Calculated properties

Ni₃Pu (Pm3̄m) was studied in DFT (PBEsol), where its calculated electronic band gap equals 0.0 eV.
Within optB86b-vdW, IrCoRhAl4 (Amm2) is found to have a calculated electronic band gap of 0.0 eV.
Within rVV10, PtTiS₂Se₂ (P3̄m1) is found to have a calculated electronic band gap of 0.0 eV.
Within HSE06+D3(BJ), C₃₄H₃₀N₄S₂ (P1̄) (at p = 2 GPa) (remark: doubtful: the step to a band edge, which was taken from another method's bands, may not hold here) is found to have a calculated electronic band gap of 0.4 eV.
Within GAM, Ni₅U (F4̄3m) ((001) plane strained biaxially by +2%) is found to have a calculated electronic band gap of 0.0 eV.
Y₂NBi (P4/nmm) was studied in r2SCAN meta-GGA, where its calculated electronic band gap equals 0.0 eV.
AlHf₃ (Pm3̄n) was studied in HISS, where its calculated electronic band gap equals 0.0 eV.
PtZrSe₃Te (Cm) (at p = 1.5 GPa) was studied in HSE06+D3(BJ), where its calculated electronic band gap equals 0.0 eV.
NbCs₂Br₆ (C2/m) (keeping the Tl₂NbBr₆ lattice) was studied in DFT (PBEsol), where its calculated electronic band gap equals 0.0 eV.
Within DFT (PBEsol), AlAgMg₂S₄ (Fmm2) is found to have a calculated electronic band gap of 2.3 eV.
Within rev-vdW-DF2, HfSHCl (R3m) is found to have a calculated electronic band gap of 2.3 eV.
Within revTPSS, In₃AgAs₂Te₂ (P4̄m2) is found to have a calculated electronic band gap of 0.0 eV.
MgCdHg2S4 (Pmm2) was studied in HSE06 hybrid DFT, where its calculated electronic band gap equals 1.6 eV.
Within HSEsol, MnCN₂ (P6̄m2) is found to have a calculated electronic band gap of 2.5 eV. In experiments on MnCN2 (R-3m), the band gap is 3.4 eV (powder, 295 K, N K-edge X-ray emission and absorption).
Within HISS, MgGe2Sn2O5 (Cm) is found to have a calculated electronic band gap of 2.6 eV.
Within HSE06 hybrid DFT, NiCo₂Fe₃Mn₆ (Cm) is found to have a calculated electronic band gap of 0.0 eV.